First-principles data

Task: estimate the DFT (r2SCAN) result for Cu₂InScO₄ (No. 10) (on the lattice of Cu2InAlO4).
Answer: calculated band gap 1.99 eV

Task: estimate the DFT (PBE) result for NbW₂Mo₃C₆ (No. 156) (+3% uniaxial strain along [11-20]).
Answer: calculated band gap 0.00 eV

Q: What does DFT (PBE) give for Mo9PtTiCu (P4mm)?
A: The calculated band gap is 0.00 eV.

Task: estimate the hybrid DFT (HSE06) result for luzonite-type In₃GaAs₄ (No. 215).
Answer: calculated band gap 0.80 eV
When In3GaAs4 (alloy, F-43m) is measured, the band gap is 0.57 eV (13 K, photoluminescence).

Q: What does PBE+D3(BJ) give for Mg₂SSe (No. 115) (+1.6% uniaxial strain along [001], other dimensions held)?
A: The calculated band gap is 2.82 eV.

Q: What does HSE06@PBE give for AgZn₂GaO₄ (No. 10) (at 4 GPa)?
A: The calculated band gap is 2.06 eV.

Task: estimate the hybrid DFT (HSE06) result for LN-type ZnTiO₃.
Answer: calculated band gap 4.46 eV
Experiment gives ZnTiO3 (R-3) a band gap of 3.1 eV.

Task: estimate the DFT-LDA result for LaY₃O₆ (No. 8) (+1.6% uniaxial strain along [001]).
Answer: calculated band gap 3.92 eV